Calculations on rhombohedral zinc scandium tin oxide ZnSc2SnO6 in R3 with DFT (r2SCAN) yield a hole mass (harmonic mean over directions) of 1.929 m_e and a median energy of the optical transitions of 8.530 eV.

Experiment gives URe2 (P63/mmc) a volume of 18.24 Å³/atom (diffraction). With hybrid DFT (HSE06), we obtain for cubic intermetallic URe2 in Fd-3m (remark: doubtful) a volume of 18.2 Å³/atom.

With DFT (r2SCAN), we obtain for LiBSe2 in I-42d a calculated smallest direct gap of 2.402 eV.

Calculations on MgSc2SnO6 in P-3m1 with MS2 yield a hole mass (harmonic mean over directions) of 1.749 m_e.

With SOGGA11, we obtain for tetragonal magnesium palladium hydride Mg2PdH4 in I4/mmm a volume of 9.4 Å³/atom.

With DFT-PBEsol, we obtain for Cs2Sr2AsSb in P4mm a lattice constant a of 5.518 Å, a lattice constant c of 8.498 Å, a density of 4.092 g/cm³ and a mean distance to the nearest neighbour of 3.343 Å.

Calculations on tetragonal intermetallic ZrMn2Zn3 in P4/mmm with TM (remark: not the ground state) yield a density of states within about 0.2 eV of the Fermi level of 0.577 states/eV per atom, a spin polarisation near the Fermi level of -0.80 % and a largest spin moment on one atom of 3.218 μB.

With DFT (LDA), we obtain for tetragonal Fe2NiPtSn4Ta4 in I-4 (remark: doubtful: it includes the strain energy of another functional's geometry) a formation energy of -0.28 eV/atom.

With MACE-MPA-0 (machine-learned potential), we obtain for hexagonal scandium oxide Sc3O in P6322 a shear modulus (Hill average) of 54.20 GPa, a Young's modulus (Hill average) of 137.2 GPa, an elastic constant C11 of 177.4 GPa, an elastic constant C12 of 77.80 GPa, an elastic constant C13 of 49.72 GPa and an elastic constant C33 of 170.8 GPa.

Calculations on Co3CuSn4 in P3m1 with r2SCAN+rVV10 yield a formation energy of 0.34 eV/atom.

With SevenNet-l3i5 (machine-learned potential), we obtain for Cu2HgSnTe4 in Ama2 a formation energy of -0.16 eV/atom.

With DFT-PBEsol, we obtain for tetragonal N4PScZn2 in I-4 (keeping the Zn2GaPN4 lattice) an elastic constant C33 of 275.1 GPa, an elastic constant C44 of 81.59 GPa, a Poisson's ratio (Hill average) of 0.377, a longitudinal speed of sound in a polycrystal of 7.771 km/s, a transverse speed of sound in a polycrystal of 3.458 km/s and an elastic Debye temperature of 529.5 K.

With PBEsol+DMFT, we obtain for monoclinic intermetallic Co3AlNi4 in P2/m a largest lasting moment of a d shell in the paramagnet of 0.869 μB, a largest instantaneous moment of a d shell of 1.602 μB and a mass enhancement of the quasiparticles of 2.208.

Calculations on Ta2Ir5RuGe4 in I4/mmm with HISS yield a volume of 14.3 Å³/atom.

With HSEsol, we obtain for cubic intermetallic MgZrIrAl in F-43m a calculated band gap of 1.49 eV.

With rev-vdW-DF2, we obtain for BiSbP2Te6 in Cm (-1.5% biaxial strain in the (100) plane) an energy relative to the unstrained cell of 2.854 meV/atom and a mean in-plane stress, positive in tension of -1.013 GPa.

Calculations on trigonal intermetallic TiRuAl3 in P3m1 with DFT-PBEsol yield a volume of 16.7 Å³/atom.

Calculations on monoclinic intermetallic ZrTi2Ta6 in C2/m with hybrid DFT (HSE06) yield a density of states within about 0.2 eV of the Fermi level of 1.133 states/eV per atom.

With HSEsol, we obtain for Pt7Ni in Fm-3m (-1% uniaxial strain along [111]) a net magnetic moment of 0.47 μB/atom.

Calculations on trigonal Al4As5BiIn2 in P3m1 ((0001) plane strained biaxially by -0.75%) with DFT-PBEsol yield a volume of 25.7 Å³/atom.

With DFT-PBEsol, we obtain for tetragonal lithium barium orthosilicate in I-42m ((100) plane strained biaxially by -2%) (remark: doubtful) a hole mass (harmonic mean over directions) of 1.141 m_e.

Calculations on rhombohedral CGaOY in R-3m with hybrid DFT (HSE06) yield a calculated band gap of 1.59 eV.

With DFT (r2SCAN), we obtain for orthorhombic intermetallic Ta3Ti3WIr5 in Cmm2 (P = 10 GPa) a longest distance from Ta to its first shell of neighbours of 3.480 Å and a change in volume of -3.485 %.

Calculations on Mo3Co4Sn2 in P-3m1 with HISS yield a calculated band gap of 0.00 eV.